Computed values

Ca2PCl (R-3m, rhombohedral) by DFT-PBEsol → hole conductivity effective mass (directional harmonic mean) 0.692 m_0, VRH shear modulus G 23.74 GPa, Young's modulus (Voigt–Reuss–Hill average) 59.19 GPa, single-crystal elastic constant C11 81.03 GPa, single-crystal elastic constant C12 25.22 GPa
LaCo2B2 (I4/mmm), -2% biaxial strain in the (001) plane by DFT-r2SCAN → minimum optical phonon frequency ω_min at the Γ point (imaginary modes negative) 123.0 cm⁻¹, phonon-induced electrical resistivity parallel to the basal plane at 300 K 23.81 uOhm cm, ρ_ph(300 K) along c 17.11 uOhm cm, electron-phonon coupling constant λ 0.330, electronic mean free path at T = 300 K 7.078 nm [measured: unstrained LaCo2B2 (I4/mmm): resistivity = 70 μΩ cm (polycrystal, 300 K, DC four-probe)]
GdCoSi (gadolinium cobalt silicide) (P4/nmm, tetragonal) by DFT-PBEsol → net spin moment 2.41 μB per atom
BSbO4 (F-43m) by WC → electron band mass 0.50 m_0
CdSn2As2 (cadmium tin arsenide) (R-3m, rhombohedral), +3% shear strain between [11-20] and [1-100] by SevenNet-0 (machine-learned potential) → energy difference ΔE with respect to the unstrained lattice 0.996 meV atom⁻¹, shear stress component 0.455 GPa
CGe8Si3 (P3m1, trigonal) by MS2 (remark: doubtful: it includes the strain energy of another functional's geometry) → formation energy per atom 0.28 eV per atom
BiY3Se6 (bismuth yttrium selenide) (Pm, monoclinic) by r2SCAN+D3(BJ) (remark: without LO-TO splitting) → ω_max(Γ) 224 cm⁻¹
scheelite SrWO4 (I41/a, tetragonal), -0.8% uniaxial strain along [110] by DFT-HSE06 → theoretical minimum direct band gap 6.061 eV
HfW2O8 (hafnium tungsten oxide) (P-3m1, trigonal), -1.6% biaxial strain in the (0001) plane by rVV10 → mean atomic volume 16.4 Å3/atom
MgMoNi2C (P4/mmm) by PET-OMat-S (machine-learned potential) → formation energy per atom 0.04 eV per atom
Rb2SnCd2Te4 (rubidium tin cadmium telluride) (C2/m, monoclinic), on the lattice of Rb2SnZn2Te4 by DFT-r2SCAN → theoretical VBM–CBM gap 1.14 eV
GaAl2N3 (gallium aluminum nitride) (Imm2, orthorhombic) by RPA@r2SCAN → formation energy per atom -1.27 eV per atom
InGaAlVAs4 (Pm), +2.4% uniaxial strain along [100] by DFT-PBEsol (remark: without LO-TO splitting) → ω_max(Γ) 339 cm⁻¹
Mg2SSe (P-4m2), +2.4% uniaxial strain along [001], other dimensions held by DFT-PBEsol → theoretical VBM–CBM gap 2.59 eV
ScSnTe (P4/nmm), at 1 GPa by PET-OMat-S (machine-learned potential) (remark: without LO-TO splitting) → ω_max(Γ) 196 cm⁻¹
Hf4PtCo (P4/mmm) by MACE-MPA-0 (machine-learned potential) → bulk modulus 138 GPa